DFT results

When Mg4BeGa6Al4Te20 (C2) is calculated with HSE06, the theoretical minimum direct band gap is 2.48 eV and the theoretical band gap including spin-orbit coupling is 2.03 eV. When Al3BO6 (P2_1/m) is calculated with HSE06, the theoretical minimum direct band gap is 6.57 eV. When a neutral N vacancy defect in NaHf2N3 (P-3m1) is calculated with PBEsol, the change in net magnetic moment per vacancy is 0.00 Bohr magnetons. When double perovskite calcium magnesium tungstate is calculated with HSE06, the theoretical minimum direct band gap is 4.96 eV and the theoretical band gap including spin-orbit coupling is 4.80 eV. When Mg4V2O9 (P-3c1) is calculated with NEVPT2, the E(³T_2) of Ni²⁺ is 1.1 eV, the d–d excitation energy to the ³T_1(F) state of nickel(II) is 1.86 eV and the E(³T_1(P)) of Ni²⁺ is 3.43 eV. When PtAl (P6_3/mmc) is calculated with r2SCAN, the average volume per atom is 17 Å³/atom. We ran HSE06+D3 on W4(N2)(N3H)(N3)22 (P1) and found that its theoretical band gap including spin-orbit coupling is 0.82 eV, its theoretical density is 2.47 g/cm³ and its energy relative to the most stable decomposition products is 761 meV/atom. When Cs2Hg3C22 (P2/m) is calculated with r2SCAN, the theoretical density is 4.91 g/cm³, the energy relative to the most stable decomposition products is 26 meV/atom, the cohesive energy E_c is 6.35 eV/atom and the DOS at E_F is 0.19 per eV per atom. We ran r2SCAN on La2Fe14B (P4_2/mnm) and found that its highest magnetic moment on any atom is 3.00 Bohr magnetons, its magnetisation μ_0M is 1.65 T, its absolute value of the spin polarization at E_F is 26 % and its FM stabilisation energy against the most favourable competing order is 43 meV per magnetic atom. In the lab, La2Fe14B (P42/mnm) shows a saturation magnetisation of 1.38 T (single crystal, 300 K). When ZnInGeN3 (P21) is calculated with r2SCAN, the bulk elastic modulus is 165 GPa. We ran r2SCAN on Rh3Pt4As8P6 (P2_1/c) and found that its theoretical E_g is 0.0 eV. When WMoC2 (P-6m2) is calculated with r2SCAN, the bulk elastic modulus is 384 GPa. As measured, Mo0.5W0.5C (alloy, P-6m2) has a bulk modulus of 399.9 GPa (in situ high-pressure XRD). We ran r²SCAN, averaged at 300 K, over all directions on ZnBe4S5 (Cmc2_1) and found that its avg. m_h* is 1.03 mₑ. We ran r2SCAN on ZrTa2N4 (023) (Cmcm) and found that its E_vac − E_F is 3.8 eV. We ran r²SCAN+rVV10 on K2SbAsF10 (P1) and found that its energy of the self-trapped hole level above the valence band maximum is 3.74 eV and its E_ST(h⁺) is 1.63 eV. We ran r²SCAN+rVV10 on Na6Mg3Si4Se12 (P2) and found that its formation energy per atom is -1.1 eV/atom. We ran r²SCAN+rVV10 on LiBaMgGaSiN4 (P42) and found that its theoretical E_g is 2.9 eV. When BaPtGa (11-22) (P-6m2) is calculated with r2SCAN, the surface formation energy is 0.7 J m-2. When K5AgPb3I12 (P2/m) is calculated with HSEsol, the theoretical E_g is 3.5 eV. We ran r2SCAN on ordered Hf0.375Zr0.625N (01-12) (R-3m) and found that its surface formation energy is 1.6 J m-2. We ran r2SCAN on Ni7Co2O9 (Fm-3m) and found that its shear modulus of elasticity is 92 GPa and its elastic modulus (E) is 241 GPa. When Ba2LuScH2O4 (P3_121) is calculated with r2SCAN, the shear modulus of elasticity is 58 GPa and the elastic modulus (E) is 144 GPa. When ZrGeSi (Cmcm) is calculated with PBEsol, the net spin moment is 0.0 μB per atom. We ran r2SCAN on alpha-zinc diphosphide and found that its theoretical density is 3.59 g/cm³, its energy relative to the most stable decomposition products is -122 meV/atom and its cohesive energy E_c is 3.08 eV/atom. As measured, it has a density of 3.51 g/cm³ (tetragonal). We ran r2SCAN on Cd4Ti8N7 (P-3m1) (face: (0 1 5)) and found that its ⟨γ⟩_Wulff is 0.78 J m-2, its Wulff area ratio A_{hkl}/A_total for the dominant form is 59 %, its flatness of the minimum-surface-energy crystal shape is 3.07, its elongation ratio of the Wulff shape is 1, its sphericity of the equilibrium crystal shape is 0.70 and its formation energy E_f of 5 nm NPs is -1.362 eV/atom. When cesium hydrogen sulfide (001) (Pnna) is calculated with r2SCAN (remark: about 0.3 eV more on a face of like energy), the ionisation potential from a semi-local functional is 4.48 eV and the semi-local DFT electron affinity (EA) is 0.55 eV. When DyAu2Al2 (112) (P4/nmm) is calculated with r2SCAN (remark: on (112), N next to Al and Dy, H to Au and Dy), the dissociation barrier of adsorbed NH3 (r2SCAN) is 1.12 eV and the transition-state energy E_TS for dissociative adsorption of NH3 (r²SCAN) is -0.09 eV. When HfGe7Se16 (120) (P-4) is calculated with r²SCAN+rVV10, the surface formation energy is 0.6 J m-2. When YZrBi (I4/mmm) is calculated with a learned potential, on slabs that it relaxed and DFT didn't, the area-weighted surface energy of the Wulff shape (MLIP-relaxed slabs, no DFT relaxation) is 1.23 J m-2, the percentage area of the dominant form in the equilibrium habit, from slabs optimised with a machine-learned interatomic potential and not DFT is 31 %, the Wulff shape flatness (MLIP-relaxed slabs, no DFT relaxation) is 1.26, the equilibrium crystal shape (ECS) elongation from MLFF-relaxed slabs without DFT relaxation is 1 and the Wulff particle sphericity Ψ (surface slabs relaxed by a machine-learning force field, not DFT) is 0.94. When CaSc7In8Te16 (P-1) is calculated with r²SCAN+rVV10, the formation energy per atom is -1.0 eV/atom. When barium monotelluride (R-3m) is calculated with HSE06, the theoretical minimum direct band gap is 2.40 eV and the theoretical band gap including spin-orbit coupling is 1.95 eV. When beryllium chromite (Pnma) is calculated with HSE06, the theoretical E_g is 4.6 eV.